barium indium tantalate (Ba2InTaO6) (space group P4/mmm) by r2SCAN (remark: doubtful) → direction-averaged hole mass m_h (harmonic mean) 0.631 m_0
Ag2Nb2O3Se3 (space group R3) by TPSS → DOS near E_F (about ±0.2 eV) 0.516 states/eV per atom
GeSi2O6 (space group C222), under biaxial strain of +1% in the (010) plane by HSE06@PBE → calculated lowest direct bandgap 6.572 eV
VW2GeSi5 (space group I4mm) by PET-OMat-S (machine-learned potential) → compression modulus 189 GPa
ScSb3Se3Te3 (space group R3m) by PET-OMat-S (machine-learned potential) (remark: doubtful: it includes the strain energy of another functional's geometry) → ΔH_f -0.43 eV per atom
CsHgAs3O6 (space group R3), under biaxial strain of +1% in the (0001) plane by r2SCAN → lattice strain perpendicular to the (0001) planes -0.345 %
SnMoS4 (space group P-6m2) by LDA (remark: doubtful: it includes the strain energy of another functional's geometry) → ΔH_f -0.52 eV per atom
CuAlOS (space group R3m) by PBEsol → mean atomic volume 12.3 A^3/atom
palladium(II) selenide (PdSe) (space group P63/mmc) by MACE-MPA-0 (machine-learned potential) → compression modulus 113 GPa
SrFe2SnO6 (space group P4/mmm), 1.5 GPa by PBE → DOS near E_F (about ±0.2 eV) 0.288 states/eV per atom, spin polarisation in the vicinity of the Fermi level -0.77 %, largest local magnetic moment (spin contribution) 2.956 μ_B
ordered Hf0.6Zr0.4N (space group C2/m), uniaxial [001] strain of -2.4%, laterally clamped by PBE → calculated band gap 0.00 eV
ordered In0.5Ga0.5N (space group Pmc21), uniaxial [001] strain of -1.5%, laterally clamped by HSE06@PBE → calculated band gap 1.52 eV; vs lab value: In0.5Ga0.5N (alloy, wurtzite, P63mc): band gap = 1.75 eV (film, 295 K, optical absorption)
Na2SiO3 (space group Cmc21), +2.4% biaxial strain in the (010) plane, other dimensions held by revPBE → calculated band gap 4.04 eV
VAsF (space group Cmmm) by PBEsol → mean atomic volume 14.7 A^3/atom
Cu6GaGe (space group Pmm2), on the lattice of Cu6GaSn by PBEsol+D3(BJ) → DOS near E_F (about ±0.2 eV) 0.294 states/eV per atom
frohbergite (iron ditelluride), -3% strain applied along the [010] axis by PBE → lowest optical phonon frequency at Γ (imaginary shown as negative) 112.0 cm^-1